Computed values

r2SCAN+rVV10 run on orthorhombic Ti2NbMoS8 (No. 25) finished: volume per atom = 19 A^3/atom
r2SCAN+D3(BJ) run on monoclinic InSe (indium monoselenide) (No. 12), uniaxial [100] strain of -2% (remark: doubtful: it relaxed to a cell whose proportions differ from the given one's by over 8%) finished: volume per atom = 27 A^3/atom
DFT-PBEsol run on RuB (P-6m2), at 1.5 GPa finished: volume per atom = 10 A^3/atom
rev-vdW-DF2 run on VSnNbS6 (R3) finished: volume per atom = 21 A^3/atom
PET-OMat-S (machine-learned potential) run on orthorhombic TiPtGe2 (No. 26) (remark: doubtful: it relaxed to a cell whose proportions differ from the given one's by over 8%) finished: volume per atom = 17 A^3/atom
r2SCAN+D3(BJ) run on 3R-tantalum disulfide, -1% equibiaxial strain in (0001) finished: volume per atom = 19 A^3/atom; vs expt.: unstrained TaS2 (Fmm2): volume = 35.06 Å³/atom (diffraction)
BEEF-vdW run on rhombohedral RuBi2AlO6 (No. 148) finished: volume per atom = 12 A^3/atom
DFT (LDA) run on Tl2TeCl4Br2 (I4/mmm) finished: volume per atom = 27 A^3/atom
DFT (LDA) run on cubic IrSi2 (No. 225) finished: volume per atom = 15 A^3/atom
DFT-r2SCAN run on vacancy-ordered double perovskite Rb2SeBr6, at 8 GPa finished: volume per atom = 26 A^3/atom
PET-OMat-S (machine-learned potential) run on tetragonal scheelite lutetium niobate finished: volume per atom = 12 A^3/atom
DFT-r2SCAN run on tetragonal NbSe2 (niobium diselenide) (No. 136) finished: volume per atom = 23 A^3/atom; vs expt.: NbSe2 (P-6m2): volume = 21.56 Å³/atom (diffraction)
DFT-PBEsol run on CdZnO2 (I41/amd), at 5 GPa finished: volume per atom = 11 A^3/atom
SevenNet-0 (machine-learned potential) run on MoRh6Sn (P4/mmm) finished: volume per atom = 15 A^3/atom
MACE-MPA-0 (machine-learned potential) run on monoclinic Ru3Co4Ni (No. 6) finished: volume per atom = 12 A^3/atom
MACE-MPA-0 (machine-learned potential) run on trigonal Cu6CAs2 (No. 162), at 10 GPa finished: volume per atom = 13 A^3/atom